formula	symmetry	theory	result	measured
Ni4Si4Sr	#87	r2SCAN	energy of formation -0.5 eV/atom	-
B4Nb2Ni2Zr	#71	r2SCAN	density 7.45 g/cm³; energy above competing phases 46 meV/atom; cohesive energy 6.56 eV/atom; states at Fermi level 0.26 per eV per atom	-
HScSe	#187	r2SCAN+rVV10	density 5.03 g/cm³; energy above competing phases -74 meV/atom; cohesive energy 4.54 eV/atom	-
PdI2Br2	Pbam	rev-vdW-DF2	density 5.69 g/cm³	-
IrO6Sr2V	#225	r2SCAN	energy of formation -2.5 eV/atom	-
I2Pb	#63	PBE	volume 48 Å³/atom	I2Pb (R-3m): volume 41.84 Å³/atom (diffraction)
BrCs2F3Zn	#62	r2SCAN+rVV10	net moment 0.0 μB/atom	-
ClIn	#62	HSE06	theoretical band gap 1.7 eV	-
BiGeO6Ta	#5	r2SCAN+rVV10	theoretical band gap 3.4 eV	-
AlMnY	#38	r2SCAN	largest atomic moment 3.77 μB; magnetisation 0.01 T; size of the spin polarisation at Fermi level 2 %; lead of parallel spins over the best other order -111 meV per magnetic atom	-
MnNi2Pt	#123	r2SCAN	net moment 1.4 μB/atom	-
AgAlBe3O5	#160	r2SCAN	energy of formation -2.6 eV/atom	-
CuSbS2	Pnma	HSEsol	net moment 0.0 μB/atom	-
Ac4STe5	#11	HSE06	theoretical least direct gap 1.12 eV	-
Cl6Cs2Pu	#164	r2SCAN+rVV10	net moment 0.4 μB/atom	-
BF4Li	#9	r2SCAN	theoretical gap's slope with the logarithm of the volume -2.09 eV; gap's slope with pressure 433.5 meV per GPa; theoretical least direct gap's slope with the logarithm of the volume -2.25 eV	-
Mg2N5V3	#2	r2SCAN	largest atomic moment 1.25 μB; magnetisation 0.00 T	-
tetragonal BLiO2	-	PBE0	theoretical least direct gap 10.05 eV; density 2.91 g/cm³; energy above competing phases -21 meV/atom	BLiO2 (P21/c): optical gap 7.56 eV (vacuum-UV transmission cutoff); BLiO2 (phase not stated): density 2.18 g/cm³ (298 K, monoclinic)
ScNbSb	I4/mmm	r2SCAN	volume 21 Å³/atom	-
Ca2Cd2PtSr3	#69	r2SCAN	energy of formation -0.4 eV/atom	-
BaBe(OH)4	P-1	r2SCAN+rVV10	volume 10 Å³/atom	-
BiLi5S4	#166	HSE06	theoretical least direct gap 2.11 eV	-
Dy2S3	R-3c	r2SCAN+rVV10	density 5.60 g/cm³; energy above competing phases 37 meV/atom	Dy2S3 (δ, P21/m): density 5.91 g/cm³ (x-ray)
H3O2P	#4	r2SCAN+D4	net moment 0.0 μB/atom	-